CuAu-ordered CuInS2 in P-4m2
functional: PET-MAD-S 1.6+D3(BJ) (machine-learned potential)
K$_0$: 74 GPa
observed: CuInS2 (I-42d): bulk modulus = 75 GPa

trigonal MgCd$_2$Zn$_3$Se$_6$ in P3m1
functional: HSE06
computed lowest direct band-gap energy E$_{dir}$: 1.914 eV

orthorhombic ordered LaAl$_{1.5}$Ga$_{0.5}$ in Pmm2
functional: HSE06
remark: doubtful
average DOS within approximately ±0.2 eV of the Fermi level: 0.477 states/eV per atom

stannite Cu$_2$HgSnS$_4$, -1% strain applied along the [110] axis
functional: r2SCAN
lowest q = 0 optical phonon frequency ν$_{opt}$ (minus sign if imaginary): 43.92 cm⁻¹

trigonal HfTiOS in P-3m1
functional: PBEsol+DMFT
maximum dynamically screened moment of a d shell in the paramagnetic state: 0.257 Bohr magnetons
maximum equal-time d-shell moment: 1.587 Bohr magnetons
m*/m$_{band}$: 1.254

cubic RhAsS in P2$_1$3
functional: PBEsol
volume per atom: 15.9 Å^3/atom

trigonal PbCdSnS$_3$ in P3m1
functional: LDA
formation enthalpy: -0.57 eV atom⁻¹

InAl3N3As in R3m
functional: vdW-DF2
average DOS within approximately ±0.2 eV of the Fermi level: 0.117 states/eV per atom